Calculated properties

LAK predicts that WAu5 in P-62m (+2.4% biaxial strain in the (0001) plane) has a theoretical band gap of 0.00 eV. DFT (r2SCAN) gives a freestanding sheet of As₄S₃Te₃ (-3% biaxial strain in its plane) a theoretical band gap of 0.86 eV. DD-PBE0 gives Li₂PbGeSe₄ in I4̄2m, tetragonal a theoretical band gap of 2.07 eV. HISS predicts that C₁₀H₈N₂S₂ in P2₁/c, monoclinic (at 1 GPa) has a theoretical band gap of 3.90 eV. hybrid DFT (HSE06) predicts that Cu₂InAlS₂Se₂ in P1, triclinic (at 6 GPa) has a theoretical band gap of 2.08 eV. PBE0 gives In5As3S3 in Pmm2 a theoretical band gap of 1.64 eV. DFT (r2SCAN) gives MgAs₂O₆ in P3̄1m, trigonal a theoretical band gap of 3.96 eV. DFT (LDA) gives Zr₃Co₂Cu₃ in P6̄2m, hexagonal a theoretical band gap of 0.00 eV. BEEF-vdW predicts that Ni₄Ag₃ in I4/mmm, tetragonal has a theoretical band gap of 0.00 eV. DFT-PBEsol predicts that Na₂SiMoN₄ in I4̄, tetragonal (+4.5% biaxial strain in the (001) plane, other dimensions held) has a theoretical band gap of 2.29 eV. HSE12s gives MgAu₂SiS₂Se₂ in C2, monoclinic (remark: doubtful: it relaxed to a cell whose proportions differ from the given one's by over 8%) a theoretical band gap of 3.24 eV. SCAN0 gives ZnS in P3m1, trigonal a theoretical band gap of 4.37 eV. When ZnS (F-43m) is measured, the band gap is 3.7 eV (295 K, optical transmission). optB86b-vdW predicts that Ruddlesden–Popper Li₂SrNb₂O₇ in I4/mmm, tetragonal (-0.5% biaxial strain in the (001) plane) has a theoretical band gap of 1.65 eV. GW (G0W0 from r²SCAN) predicts that MgAl2Se4 in R-3m has a theoretical band gap of 2.87 eV. DFT-PBEsol predicts that HfTiCu in P4/nmm, tetragonal (-0.75% biaxial strain in the (110) plane) has a theoretical band gap of 0.00 eV. DFT-PBEsol gives FeCo₈ in I4/mmm, tetragonal (-1% uniaxial strain along [110]) a theoretical band gap of 0.00 eV.